DFT results

compound; symmetry; system; observed; method; result
layered alpha-lithium metaaluminate; -; -2.4% biaxial strain in the (0001) plane; unstrained LiAlO2 (P41212): volume 10.43 Å³/atom (345 K, diffraction); PET-MAD-S 1.6 (machine-learned potential); volume 7.6 Å³/atom
rhombohedral GaAlSc2O6; R3, rhombohedral; +3.6% biaxial strain in the (0001) plane, other dimensions held; -; HSE; calculated smallest direct gap 5.179 eV